First-principles data

Compound & Space group & Method & Volume [Å³ per atom] & experimental value \\
\hline
AuAgPt₂ & No. 12 & DFT (r2SCAN) & 16 & - \\
Al₄Ag₂Ba₃ & No. 12 & DFT (r2SCAN) & 30 & - \\
Ba₇B₄Se₁₃ & No. 15 & r²SCAN+rVV10 & 29 & volume = 28.81 Å³/atom (diffraction) \\
Ir₂NbTaGe₂ & No. 6 & DFT (r2SCAN) & 18 & - \\
MoW₂ & No. 139 & DFT (r2SCAN) & 16 & - \\
ScY₅La₆ & No. 71 & DFT (r2SCAN) & 34 & - \\
Sc5Ru3 & P4/mmm & DFT (r2SCAN) & 19 & - \\
C9H10AgNO3 & P21 & r²SCAN+rVV10 & 9 & volume = 9.87 Å³/atom (296 K, diffraction) \\
vanadium tetraphosphide & No. 15 & DFT (r2SCAN) & 17 & - \\
Mg₅Sr₂As₃N₂ & No. 139 & DFT (r2SCAN) & 19 & - \\
Ir₃MnY₂Si₄ & No. 115 & DFT (r2SCAN) & 17 & - \\
PtMgSr & No. 129 & DFT (r2SCAN) & 25 & - \\
Pt₂Mg₅Ca & No. 71 & DFT (r2SCAN) & 22 & - \\
Rh₂MnCa₂ & No. 71 & DFT (r2SCAN) & 21 & - \\
Cu₃Li₄RbCl₁₂ & No. 204 & DFT (r2SCAN) & 21 & - \\
BaCu3S3 & R-3 & DFT (r2SCAN) & 20 & - \\